{"compound": "KFeO2", "space_group": "P3121", "method": "HSE06", "mean atomic volume [A^3/atom]": 15.9, "experiment": "KFeO2 (Pbca): volume 15.55 Å³/atom (diffraction)"}
{"compound": "CsCoCrSe3", "space_group": "Cmcm, orthorhombic", "method": "r2SCAN+rVV10", "mean atomic volume [A^3/atom]": 25.2}
{"compound": "Li5SbO5", "space_group": "C2/m", "method": "PBE", "mean atomic volume [A^3/atom]": 10.0, "experiment": "volume 9.64 Å³/atom (diffraction)"}
{"compound": "LiMn3Cr2O8", "space_group": "P1, triclinic", "method": "r2SCAN+U", "mean atomic volume [A^3/atom]": 10.5}
{"compound": "RbMgSb", "space_group": "P4/nmm, tetragonal", "method": "r2SCAN+rVV10", "mean atomic volume [A^3/atom]": 33.4}
{"compound": "Fe2VF6", "space_group": "C2/m", "method": "r2SCAN+U", "mean atomic volume [A^3/atom]": 12.1}
{"compound": "BaCoSiO4", "space_group": "R3", "method": "r2SCAN+U", "mean atomic volume [A^3/atom]": 16.3}
{"compound": "Hf(AsO4)Cl", "space_group": "P21/m", "method": "r2SCAN", "mean atomic volume [A^3/atom]": 14.0}
{"compound": "SrFe2O4", "space_group": "P6322, hexagonal", "method": "r2SCAN+U", "mean atomic volume [A^3/atom]": 15.2, "experiment": "SrFe2O4 (P21/c): volume 14.32 Å³/atom (diffraction)"}
{"compound": "CeZr2O6", "space_group": "P42/nmc", "method": "r2SCAN", "mean atomic volume [A^3/atom]": 11.9}
{"compound": "CrVO4-type aluminum orthophosphate", "method": "PBE0", "mean atomic volume [A^3/atom]": 9.7, "experiment": "AlPO4 (P3221): volume 12.88 Å³/atom (298 K, diffraction)"}
{"compound": "LiMnCrO4", "space_group": "Imma, orthorhombic", "method": "r2SCAN", "mean atomic volume [A^3/atom]": 9.7}